Computed values

| Formula | Space group | System | experimental value | Theory | Average volume per atom [A^3/atom] |
|---|---|---|---|---|---|
| SnSi3Ge6 | Cm | at 8 GPa | - | DFT-HSE06 | 21.1 |
| tetragonal SrCo₂As₂ (strontium cobalt arsenide) | No. 139 | - | - | DFT-r2SCAN | 18.1 |
| rhombohedral GaAlNAs | No. 160 | - | - | DFT-r2SCAN | 16.1 |
| cubic LiNi₇ intermetallic | No. 225 | - | - | DFT-PBEsol | 10.3 |
| Cd5S3Se2 | Immm | - | - | MACE-MPA-0 (machine-learned potential) | 22.0 |
| rhombohedral Cd₅ZnS₃Se₃ | No. 146 | - | - | DFT-r2SCAN | 26.0 |
| trigonal Te | No. 152 | at a pressure of 2 GPa | Te (P3121) at ambient pressure: volume 34.00 Å³/atom (diffraction) | DFT-PBEsol | 30.5 |
| CrVO4-type AlPO₄ | - | - | AlPO4 (P3221): volume 12.88 Å³/atom (298 K, diffraction) | DFT-PBEsol | 9.7 |